Calculated properties

Crystal & Space group & Case & Method & Remark & Result & experimental value \\
\hline
ordered In$_{0.625}$Al$_{0.125}$Ga$_{0.25}$Te & C2, monoclinic & - & GGA-PBEsol & doubtful: the cell and its end members may not have kept one structure & energy of mixing from In5Ga3Te8 and In5Al3Te8 in the C2 structure 26.36 meV/atom & - \\
GaInO$_3$ & R3c, rhombohedral & - & MACE-MPA-0 (machine-learned potential) & - & volume 11 Å³ per atom & GaInO3 (P63/mmc): volume = 11.42 Å³/atom (diffraction) \\
L12 Pd$_3$Pt & - & - & GGA-PBE & doubtful & density of states within about 0.4 eV of the Fermi level 1.562 states/eV per atom & - \\
ordered Ga$_{1.5}$Al$_{0.5}$AsBi & Pm, monoclinic & - & GGA-PBE & - & density of states within about 0.4 eV of the Fermi level 0.117 states/eV per atom & - \\
Sr$_2$H$_3$NO$_6$ & P$\bar{6}$2m, hexagonal & - & GGA-PBE & - & density 3.424 g/cm³; mean distance to the nearest neighbour 1.353 Å; lattice constant a 6.700 Å; lattice constant c 3.596 Å; mean distance from Sr to its 15 nearest neighbours 2.804 Å & a = 6.604, c = 3.558 Å (single crystal, single-crystal X-ray diffraction) \\
Al$_{12}$SbP$_3$As$_8$ & Cm, monoclinic & - & PET-MAD-S 1.6 (machine-learned potential) & - & bulk modulus 68 GPa & - \\
MnS2 & Pa-3 & (001) surface, 5.4 Å film & SevenNet-l3i5 (machine-learned potential) & - & surface energy 0.6 J/m² & - \\
(11$\bar{2}$0)-oriented YTe surface & P6$_3$/mmc, hexagonal & d$_{slab}$ = 4.2 Å & GGA-PBE & - & mean distance to the nearest neighbour 3.013 Å; distance between the film's outermost nuclei 2.899 Å; shortest distance between two atoms 3.013 Å & - \\